Benchmark for Cd3PCl3 (P-3m1)

Volume
- calculated, GGA-PBE: 27.12 Å³/atom
- calculated, HSEsol: 25.44 Å³/atom
- calculated, r2SCAN+rVV10: 25.6 Å³/atom
- lab: 25.71 Å³/atom (diffraction)